{"formula": "tetragonal Cr2In", "sg": "I4/mmm, #139", "xc": "PET-OMat-S (machine-learned potential)", "atomic volume [Å³/atom]": 14.8}
{"formula": "CdPb3S3Se", "sg": "R3m", "xc": "r2SCAN meta-GGA", "atomic volume [Å³/atom]": 25.6}
{"formula": "orthorhombic NbAuZn2", "sg": "Cmmm, #65", "xc": "HSE06 hybrid DFT", "atomic volume [Å³/atom]": 16.0}
{"formula": "tetragonal Au2AgZn", "sg": "P4/mmm, #123", "case": "at 16 GPa", "xc": "r2SCAN meta-GGA", "atomic volume [Å³/atom]": 15.0}
{"formula": "tetragonal ordered GaP0.25As0.5Sb0.25", "sg": "I-4, #82", "case": "uniaxial strain ε = -3% along [110]", "xc": "GFN1-xTB (tight binding)", "atomic volume [Å³/atom]": 24.4}
{"formula": "orthorhombic WAlO4", "sg": "Cmmm, #65", "case": "+1% biaxial strain parallel to (001)", "experimental value": "unstrained WAlO4 (C2/m): volume = 9.78 Å³/atom (diffraction)", "xc": "GGA-PBEsol", "atomic volume [Å³/atom]": 10.0}
{"formula": "rhombohedral TiNb5N6", "sg": "R32, #155", "xc": "SevenNet-l3i5 (machine-learned potential)", "atomic volume [Å³/atom]": 10.9}
{"formula": "tetragonal Cu2Co2PtNi", "sg": "P4/mmm, #123", "xc": "GGA-PBEsol", "atomic volume [Å³/atom]": 11.6}
{"formula": "cubic K2RuZnC6N6", "sg": "Fm-3m, #225", "xc": "MACE-MPA-0 (machine-learned potential)", "atomic volume [Å³/atom]": 18.8}
{"formula": "AgHfPd2", "sg": "P4/mmm", "xc": "HSEsol", "atomic volume [Å³/atom]": 16.4}
{"formula": "Cr6N", "sg": "P-31m", "xc": "GGA-PBEsol", "atomic volume [Å³/atom]": 10.5}
{"formula": "tetragonal ordered Zr0.5Ti0.5TaGe", "sg": "I4mm, #107", "xc": "GGA-PBEsol", "atomic volume [Å³/atom]": 17.5}
{"formula": "CsLiCu2Br4", "sg": "I222", "case": "+0.5% uniaxial strain along [100]", "xc": "vdW-DF3-opt1", "atomic volume [Å³/atom]": 29.7}
{"formula": "cubic Zr3AlC", "sg": "Pm-3m, #221", "xc": "DFT-LDA", "atomic volume [Å³/atom]": 17.5}
{"formula": "NaLiBe2Sb2", "sg": "P-3m1", "xc": "GGA-PBEsol", "atomic volume [Å³/atom]": 19.4}
{"formula": "tetragonal CaCuAl", "sg": "I4/mmm, #139", "xc": "PET-OMat-S (machine-learned potential)", "atomic volume [Å³/atom]": 21.7}
{"formula": "VTa4NbC6", "sg": "P3m1", "xc": "r2SCAN meta-GGA", "atomic volume [Å³/atom]": 10.8}
{"formula": "monoclinic ScBiO4", "sg": "P2/c, #13", "xc": "r2SCAN meta-GGA", "atomic volume [Å³/atom]": 12.6}
{"formula": "hexagonal ZrAuAg4", "sg": "P6/mmm, #191", "xc": "r2SCAN meta-GGA", "atomic volume [Å³/atom]": 18.2}
{"formula": "corundum-type gallium oxide", "case": "-3.6% biaxial strain parallel to (10-10)", "experimental value": "unstrained Ga2O3 (C2/m): volume = 10.44 Å³/atom (273 K, diffraction)", "xc": "SevenNet-0 (machine-learned potential)", "atomic volume [Å³/atom]": 9.7}
{"formula": "orthorhombic MgCuAl", "sg": "Imma, #74", "xc": "r2SCAN+SOC", "atomic volume [Å³/atom]": 15.6}
{"formula": "tetragonal PtAl5", "sg": "I4/mcm, #140", "xc": "HSEsol", "atomic volume [Å³/atom]": 16.6}
{"formula": "rhombohedral Sn3S", "sg": "R-3c, #167", "xc": "HSE06 hybrid DFT", "atomic volume [Å³/atom]": 25.9}
{"formula": "zinc silicate phase III", "experimental value": "Zn2SiO4 (R-3): volume = 12.52 Å³/atom (diffraction)", "xc": "PET-OMat-S (machine-learned potential)", "atomic volume [Å³/atom]": 13.0}
{"formula": "Hg5S3Te2", "sg": "Imm2", "xc": "BEEF-vdW", "atomic volume [Å³/atom]": 31.7}
{"formula": "Be2Zn3SSe4", "sg": "R3m", "case": "at 6 GPa", "xc": "r2SCAN+rVV10", "atomic volume [Å³/atom]": 18.3}
{"formula": "monoclinic Ca2Co2CSi", "sg": "C2/m, #12", "xc": "PET-OMat-S (machine-learned potential)", "atomic volume [Å³/atom]": 17.3}
{"formula": "tetragonal CaAg2GaS4", "sg": "I-42m, #121", "xc": "GGA-PBEsol", "atomic volume [Å³/atom]": 20.1}
{"formula": "tetragonal CaMgS2", "sg": "P4/mmm, #123", "xc": "PET-OMAD-S (machine-learned potential)", "atomic volume [Å³/atom]": 20.1}
{"formula": "tetragonal LaCdZnAl2", "sg": "I-4m2, #119", "xc": "SOGGA", "atomic volume [Å³/atom]": 20.8}
{"formula": "alpha-tungsten", "experimental value": "volume = 15.85 Å³/atom (298 K, diffraction)", "xc": "optB86b-vdW", "atomic volume [Å³/atom]": 15.8}
{"formula": "AlN", "sg": "P42/mnm", "case": "+1% biaxial strain in the (110) plane", "experimental value": "unstrained AlN (P63mc): volume = 10.43 Å³/atom (diffraction)", "xc": "DFT-LDA", "atomic volume [Å³/atom]": 10.7}